First-principles data

monoclinic La<sub>3</sub>Cu<sub>2</sub>Sn<sub>4</sub> (C2/m, no. 12), (100)-plane biaxial strain: +2% by DFT-r2SCAN → theoretical energy band gap 0.00 eV
CsGaCdCl6 (P312) by DFT-HSE06 → theoretical energy band gap 5.03 eV
hexagonal BP (P6<sub>3</sub>/mmc, no. 194), (0001)-plane biaxial strain: +0.75% by rev-vdW-DF2 → theoretical energy band gap 0.63 eV [experiment: unstrained BP (adamantine, F-43m): band gap 2.0 eV (300 K)]
tetragonal CoAl<sub>2</sub> (I4/mmm, no. 139), lattice parameters set to RuAl<sub>2</sub> values by SCAN → D(E) averaged from about 0.2 eV below to about 0.2 eV above E<sub>F</sub> 0.153 states/eV per atom, average Fermi velocity 6.798 10⁵ m/s, degree of spin polarisation around E<sub>F</sub> 85.46 %, highest spin moment of any atom 1.125 μB
Gd3Ga5O12 (Ia-3d) by DFT-HSE06 → highest spin moment of any atom 6.947 μB
tetragonal MgTaPtAu (I-4m2, no. 119) by DFT-PBEsol → volume per atom 16.4 Å3/atom
cubic V<sub>3</sub>Si by optB86b-vdW → theoretical energy band gap 0.00 eV [experiment: band gap 0 eV (a metal, no gap)]
monoclinic La<sub>2</sub>TaNbO<sub>8</sub> (C2, no. 5) by SCAN (remark: doubtful: it includes the strain energy of another functional's geometry) → formation energy -3.49 eV/atom
monoclinic Pb<sub>4</sub>Cd<sub>2</sub>Se<sub>3</sub>Te<sub>3</sub> (Cm, no. 8) by DFT-HSE06 → length of lattice vector a 14.47 Å, lattice constant b 4.392 Å, unit-cell edge length c 12.36 Å, D<sub>calc</sub> 7.805 g/cc, average nearest-neighbor distance ⟨d<sub>NN</sub>⟩ 2.993 Å, β angle of the conventional unit cell 115.0 °
rhombohedral In<sub>7</sub>P<sub>4</sub>As<sub>3</sub> (R3m, no. 160), R3m ordering, 14% unlike pairs by MS0 → formation energy -0.25 eV/atom
ScZrTaO6 (P42nm), +2.25% shear strain between [001] and [110] by DFT-r2SCAN (remark: doubtful) → electron effective mass 1.49 mₑ
monoclinic MnIrZn<sub>4</sub> (C2/m, no. 12), +1.5% uniaxial deformation along [100] by SevenNet-0 (machine-learned potential) → volume per atom 13.8 Å3/atom